First-principles data

Nb2CN (Pmm2)
functional: SevenNet-l3i5 (machine-learned potential)
cell volume per atom: 11.3 Å^3/atom

anduoite (ruthenium diarsenide)
functional: SevenNet-l3i5+D3(BJ) (machine-learned potential)
cell volume per atom: 16.7 Å^3/atom
measured: volume 16.61 Å³/atom (diffraction)